Computed values

We ran DFT (r2SCAN) on He at an interstitial site in NiCu15 (space group P-6m2) and found that its E_bind (single He interstitial) is -3.97 eV, its relaxation volume Ω_rel of an interstitial helium atom is 9.6 Å^3 and its change in total magnetic moment of the cell on adding one He atom is 0.00 μ_B. We ran DFT (r2SCAN) on the (010) surface of Mn3FeGe2 (space group Cm) and found that its E_vac − EF is 4.38 eV. We ran DFT (r2SCAN) on Sc3TiO6 (0001) (space group R-3) and found that its r2SCAN molecular adsorption energy of H2 is -0.15 eV. We ran DFT (r2SCAN) on the (111) surface of Ir2MnGa (space group Fm-3m) and found that its E_vac − EF is 4.85 eV. We ran r2SCAN+rVV10 on Ba2YInSe5 (space group Cmc21) and found that its formation energy per atom is -1.94 eV per atom. We ran HSE06+MBD-FI (on r2SCAN+rVV10's structures) on Bi3SbTe6 (space group P21/m) (scheme: MBD-FI, parts: layers) and found that its interlayer binding energy (HSE06+MBD-FI) is 34.8 meV/Å². When Cu16Ga15OsSe24S8 (space group P1) is calculated with DFT (r2SCAN), the net magnetization is 0.00 μB/atom. We ran hybrid DFT (HSE06) on Hg2GeTe4 (space group I-4) and found that its computed minimum vertical gap between the valence and conduction bands is 0.79 eV and its computed electronic band gap Eg with SOC included is 0.49 eV. In experiments on it, the band gap is 0.4 eV (polycrystal, Goldsmid-Sharp estimate from the measured Seebeck maximum). When CaSi2B2O8 (space group Pnma) is calculated with hybrid DFT (HSE06), the computed minimum vertical gap between the valence and conduction bands is 7.68 eV. We ran DFT (r2SCAN) on the (110) face of hatchite (TlAgPbAs2S5) and found that its surface energy σ is 0.22 J m-2. We ran DFT (r2SCAN) on Hf3Ni5 (space group Cmcm) and found that its D_calc is 11.98 g/cm^3, its cohesive energy (E_coh) is 5.75 eV per atom and its N(EF) is 0.63 per eV per atom. We ran DFT (r2SCAN) on Sn at infinite dilution in Ta2GaN (space group P63/mmc) and found that its Sn solution energy E_sol is 1.17 eV, its Sn solution enthalpy at saturation is 1.17 eV and its Sn impurity relaxation volume Ω_rel is 5.0 Å^3. We ran optB86b-vdW on 3R-Ta2CS2 (space group R-3m) and found that its D_calc is 9.17 g/cm^3, its ΔE vs. competing phases is -45 meV/atom and its N(EF) is 0.28 per eV per atom. We ran DFT (r2SCAN) on Zr3FeN (space group Cmcm) and found that its atomic volume is 16.4 Å³/atom. We ran r2SCAN+U+rVV10 on YCr(BO3)2 (space group R-3) (remark: the magnetic order is undecided) and found that its net magnetization is 0.30 μB/atom. We ran hybrid DFT (HSE06) on Ag3PdF6 (space group P21/c) and found that its computed minimum vertical gap between the valence and conduction bands is 1.83 eV. We ran RPBE on Hf2Zr3Ti (0001) (space group P-6m2) (slab: large) and found that its RPBE adsorption energy of H is -1.00 eV, its OH adsorption energy using the revised PBE functional of Hammer, Hansen and Nørskov is -2.35 eV and its relative adsorption energy Ead(H) − Ead(OH) at the RPBE level is 1.35 eV. We ran hybrid DFT (HSE06) on NdZnSbO (space group P4/nmm) (remark: 4f levels left out) and found that its computed minimum vertical gap between the valence and conduction bands is 0.83 eV. When La6CoPb2 (331) (space group Fm-3m) (spin polarisation off) is calculated with DFT (r2SCAN), the E_vac − EF is 2.42 eV. We ran DFT (r2SCAN) on Zr2B (space group I4/m) and found that its shear elastic modulus is 59 GPa and its Young's modulus E is 155 GPa. We ran r2SCAN+U on CaCoSi2O6 (space group C2/c) and found that its atomic volume is 11.1 Å³/atom. In experiments on it, the volume is 11.09 Å³/atom (diffraction). When monoclinic Co4Al13 (11-1) (space group C2/m) (spin polarisation off) is calculated with DFT (r2SCAN), the E_vac − EF is 4.19 eV. When La2IrCu3 (121) (space group Pmmn) is calculated with DFT (r2SCAN), the E_vac − EF is 3.21 eV. We ran r2SCAN+U on Li4Mn2Si3O10 (space group C2/c) and found that its net magnetization is 0.00 μB/atom. When Mn3Ga (space group I4/mmm) is calculated with DFT (r2SCAN), the formation energy per atom is -0.16 eV per atom. We ran hybrid DFT (HSE06) on Ag2CdSnSeS3 (space group Cm) and found that its computed minimum vertical gap between the valence and conduction bands is 1.16 eV, its computed electronic band gap Eg with SOC included is 1.15 eV, its D_calc is 5.04 g/cm^3 and its ΔE vs. competing phases is 9 meV/atom. We ran DFT (r2SCAN) on Br at an interstitial site in IrSi64 (space group R-3m) and found that its relaxation volume Ω_rel of an interstitial bromine atom is 24.6 Å^3 and its change in total magnetic moment of the cell on adding one Br atom is 0.00 μ_B. When Hf2Ni2Pd (space group I4/mmm) is calculated with DFT (r2SCAN), the atomic volume is 15.6 Å³/atom. We ran the study of doping limits (r2SCAN, against HSE06's band edges) on TmBi2O4I (space group P4/mmm) and found that its n-type doping limit below the CBM is -0.29 eV and its VBM-referenced Fermi energy at the hole-doping limit is 0.35 eV. When Mg2GeSe4 (space group Pnma) is calculated with hybrid DFT (HSE06), the computed energy band gap is 2.39 eV. Experiment gives it a band gap of 2.02 eV (orthorhombic, single crystal). We ran DFT (r2SCAN) on the (001) surface of ScCoC2 (space group P4/nmm) (no spin) and found that its surface energy σ is 1.68 J m-2. When Pr2ZnAl (space group P4/mmm) is calculated with RPBE, the CO adsorption energy using the revised PBE functional of Hammer, Hansen and Nørskov is -0.91 eV.